{"compound": "Ca3Mo2O7", "space_group": "Cmc21, no. 36", "method": "r²SCAN", "volume [Å³/atom]": 12.6}
{"compound": "CdAlSbS", "space_group": "Pca21, no. 29", "system": "carriers: holes", "method": "HSE06", "hole mass in HSE06, in the lightest direction [mₑ]": 0.28, "hole mass in HSE06, in the heaviest direction [mₑ]": 15.09, "assured density-of-states mass of the holes in HSE06 [mₑ]": 1.13, "complexity factor of the holes in HSE06": 2.9, "assured complexity factor of the holes in HSE06": 2.9, "least vertical distance from the holes' band to the next, near its edge, in HSE06 [eV]": 0.25}
{"compound": "SnVO4", "space_group": "I41md", "system": "start: HSE06", "method": "G0W0@HSE06", "band gap by G0W0 from HSE06 [eV]": 2.84, "least direct gap within one spin by G0W0 from HSE06 [eV]": 2.89, "splitting of the conduction edge between the spins by G0W0 from HSE06 [eV]": 0.00, "splitting of the valence edge between the spins by G0W0 from HSE06 [eV]": 0.00}
{"compound": "CaZn2N2", "space_group": "P-3m1, no. 164", "method": "r2SCAN+rVV10", "net moment [μB/atom]": 0.00}
{"compound": "hexagonal ZnTiO3", "method": "r²SCAN", "energy of formation [eV/atom]": -2.65, "experiment": "formation enthalpy = -309.1 kcal/mol (298 K)"}
{"compound": "rutile TaO2", "space_group": "P42/mnm", "method": "r²SCAN", "density [g/cm³]": 10.06, "energy above competing phases [meV/atom]": 84, "cohesive energy [eV/atom]": 7.35, "states at Fermi level [per eV per atom]": 0.37, "experiment": "density = 10 g/cm³ (tetragonal, 298 K)"}
{"compound": "HfTaC2", "space_group": "R-3m", "system": "(10-14) surface", "method": "r²SCAN", "surface energy [J/m2]": 1.75}
{"compound": "Ta2FeB2", "space_group": "P4/mbm, no. 127", "method": "r2SCAN with spin-orbit coupling in second variation", "orbital moment of the most magnetic atom in r2SCAN [μB]": 0.095}
{"compound": "YNiSn", "space_group": "Pnma", "method": "r²SCAN", "net moment [μB/atom]": 0.00}
{"compound": "CuGaSeS", "space_group": "Cc, no. 9", "method": "r²SCAN", "net moment [μB/atom]": 0.00}
{"compound": "ScTiGe", "space_group": "I4/mmm, no. 139", "system": "no spin", "method": "r²SCAN", "energy of formation [eV/atom]": -0.74}
{"compound": "MgFeCrO4", "space_group": "Imma, no. 74", "method": "r2SCAN+U+rVV10", "shear modulus [GPa]": 74, "Young's modulus [GPa]": 196}
{"compound": "rock-salt MnTe (100)", "method": "r²SCAN", "surface energy [J/m2]": 0.29}
{"compound": "rhombohedral In2O3", "method": "r²SCAN", "energy of formation [eV/atom]": -1.83, "experiment": "formation enthalpy = -925.92 kJ/mol, or -1.9193 eV/atom (α, 298 K)"}
{"compound": "AgO", "space_group": "P42/mmc, no. 131", "method": "r²SCAN", "volume [Å³/atom]": 14.5, "experiment": "AgO (C2/c): volume = 13.31 Å³/atom (diffraction)"}
{"compound": "Sr6Y2Al4O15", "space_group": "P2/c, no. 13", "method": "r²SCAN", "density [g/cm³]": 4.51, "energy above competing phases [meV/atom]": -10, "cohesive energy [eV/atom]": 6.16}
{"compound": "V4Mo3Al", "space_group": "P4/mmm, no. 123", "method": "r²SCAN", "energy of formation [eV/atom]": -0.16}
{"compound": "Hf2MoIn", "space_group": "P4/mmm, no. 123", "method": "r²SCAN", "density [g/cm³]": 11.81, "energy above competing phases [meV/atom]": -63, "cohesive energy [eV/atom]": 5.46, "states at Fermi level [per eV per atom]": 0.51}
{"compound": "Sc2Au2Sn", "space_group": "P4/mbm", "system": "(210) surface", "method": "r²SCAN", "work function [eV]": 4.32}
{"compound": "NiTi4S8", "space_group": "C2/m, no. 12", "method": "r²SCAN", "largest atomic moment [μB]": 0.98, "magnetisation [T]": 0.00, "size of the spin polarisation at Fermi level [%]": 0.00, "lead of parallel spins over the best other order [meV per magnetic atom]": -7}
{"compound": "Sr2HfRuO6", "space_group": "I4/m", "system": "double counting: following, bands: pbesol, kelvin: 600", "method": "PBEsol+DMFT at 600 K with no U on the anions, paramagnetic", "paramagnet's gap by DMFT [eV]": 0.0, "mass enhancement by DMFT": 2.20, "electronic heat capacity coefficient γ by DMFT, per formula unit [mJ/(mol K²)]": 39.8, "paramagnet's largest lasting local moment along one axis by DMFT [μB]": 1.08, "largest instantaneous local moment along one axis by DMFT [μB]": 1.745}
{"compound": "corundum-type Mg4Ta2O9", "space_group": "P-3c1", "method": "the RPA on the volume (on r2SCAN's orbitals)", "volume by the RPA [Å³ per atom]": 10.75, "experiment": "volume = 10.82 Å³/atom (diffraction)"}
{"compound": "SrBiO3", "space_group": "P21/c", "method": "r2SCAN, at 300 K with vibrations", "volume at 300 K with vibrations by r2SCAN [Å³ per atom]": 15.68, "experiment": "volume = 15.38 Å³/atom (diffraction)"}
{"compound": "MgCo2Si", "space_group": "P4/mmm, no. 123", "method": "r²SCAN", "energy of formation [eV/atom]": -0.21}
{"compound": "Li2Mg3Cl8", "space_group": "R-3m, no. 166", "method": "the RPA on the volume (on r2SCAN's orbitals)", "volume by the RPA [Å³ per atom]": 21.15}
{"compound": "CaMgAsF", "space_group": "P4/nmm, no. 129", "method": "r²SCAN", "volume [Å³/atom]": 18.8}
{"compound": "Ni2V4O9", "space_group": "Cc, no. 9", "method": "r2SCAN+U", "shear modulus [GPa]": 89, "Young's modulus [GPa]": 234}
{"compound": "Cu2SnTe2S (010)", "space_group": "Cmc21, no. 36", "method": "r²SCAN", "surface energy [J/m2]": 0.27}
{"compound": "monoclinic In2Ge2O7", "method": "r2SCANh", "calculated band gap [eV]": 3.72, "experiment": "band gap = 4.43 eV"}
{"compound": "rutile MnF2", "space_group": "P42/mnm", "method": "r2SCAN+U", "bulk modulus [GPa]": 94, "experiment": "bulk modulus = 85 GPa (rutile, 298 K, pressure derivative fixed at 4.2, high-pressure X-ray diffraction)"}
{"compound": "CaCu3Pt4O12", "space_group": "Im-3, no. 204", "method": "r²SCAN", "density [g/cm³]": 9.46, "energy above competing phases [meV/atom]": 38}
{"compound": "NaMn3V4O12", "space_group": "Im-3", "system": "(110) surface", "method": "r²SCAN", "surface energy [J/m2]": 1.25}